[r2SCAN] Hf4GeC3 (space group Pm-3m): heat of formation = -0.66 eV/atom
[LDA] Ti3ReAu2 (space group P4/mmm) (remark: doubtful): heat of formation = -0.46 eV/atom
[TM] BaAgGa3 (space group I-4m2): heat of formation = -0.40 eV/atom
[RPA@r2SCAN] wurtzite zinc telluride: heat of formation = -0.62 eV/atom; vs experiment: ZnTe (F-43m): formation enthalpy = -119 kJ/mol, or -0.618 eV per atom (at 298 K)
[LDA] SrYAl2 (space group Amm2): heat of formation = -0.27 eV/atom
[HSE06] Cu3BiS4 (space group I-42m) (remark: doubtful: it includes the strain energy of another functional's geometry): heat of formation = -0.22 eV/atom
[RPA@r2SCAN] NiNbVO6 (space group P1) (remark: doubtful: it includes the strain energy of another functional's geometry): heat of formation = -2.18 eV/atom
[rVV10] SbAsS3 (space group Pmn21): heat of formation = -0.30 eV/atom
[PBEsol] TaNb2C3 (space group P-62c): heat of formation = -0.14 eV/atom
[r2SCAN+D3(BJ)] CsRb2LaI6 (space group R3) (remark: doubtful: it includes the strain energy of another functional's geometry): heat of formation = -1.96 eV/atom
[r2SCAN] Cu6SnWSe7S (space group R3m): heat of formation = -0.39 eV/atom
[MACE-MPA-0 (machine-learned potential)] Pb4GeTe5 (space group I4/mmm): heat of formation = -0.34 eV/atom
[SCAN+rVV10] Mg2ScWS6 (space group R3) (remark: doubtful: it includes the strain energy of another functional's geometry): heat of formation = -1.29 eV/atom
[LDA] lanthanum disulphide (LaS2) (space group C2/m): heat of formation = -1.98 eV/atom; vs experiment: LaS2 (phase not stated): formation enthalpy = -656 kJ/mol (298 K)
[r2SCAN] Pt2AuIn (space group P4/mmm): heat of formation = -0.38 eV/atom
[PBEsol] Ta8CoSi3 (space group P422): heat of formation = -0.54 eV/atom
[LDA] Pb2Sn2TeSSe2 (space group Pm) (remark: doubtful: it includes the strain energy of another functional's geometry): heat of formation = -0.40 eV/atom
[HSE06] Ti2WAl5 (space group Pmm2): heat of formation = -0.30 eV/atom
[SevenNet-l3i5 (machine-learned potential)] Ag2MgSiTe4 (space group I-42m): heat of formation = -0.29 eV/atom
[LDA] ZnAsSe2S (space group P-1) (remark: doubtful: it includes the strain energy of another functional's geometry): heat of formation = -0.19 eV/atom
[r2SCAN+rVV10] Cu2NiSiS3Te (space group Cm): heat of formation = -0.44 eV/atom
[r2SCAN] Ta2SiC (space group P6_3/mmc): heat of formation = -0.59 eV/atom
[BEEF-vdW] Na5Al2 (space group R-3m): heat of formation = 0.14 eV/atom
[r2SCAN+SOC] ZrV2Ga4 (space group I4/mmm): heat of formation = -0.47 eV/atom
[r2SCAN+rVV10] La2GaTe (space group P4/mmm): heat of formation = -1.17 eV/atom
[r2SCAN] ScInS3 (space group P2_1/m): heat of formation = -1.47 eV/atom
[LDA] HfPdZn4 (space group P6/mmm) (remark: doubtful: it includes the strain energy of another functional's geometry): heat of formation = -0.33 eV/atom
[PET-OMAD-S (machine-learned potential)] Ca2SiAl (space group Cmcm): heat of formation = -0.39 eV/atom
[r2SCAN] Sc3RuLiAg (space group I4/mmm): heat of formation = -0.33 eV/atom
[PBEsol+D3] ordered In0.25Ga0.5Al0.25Sb (space group P3m1) (remark: doubtful: it includes the strain energy of another functional's geometry): heat of formation = -0.08 eV/atom
[r2SCAN] lithium carbodiimide (Li2CN2) (space group I4/mmm): heat of formation = -0.76 eV/atom
[HSE06] K3Lu3Se4S2 (space group C2/m): heat of formation = -1.93 eV/atom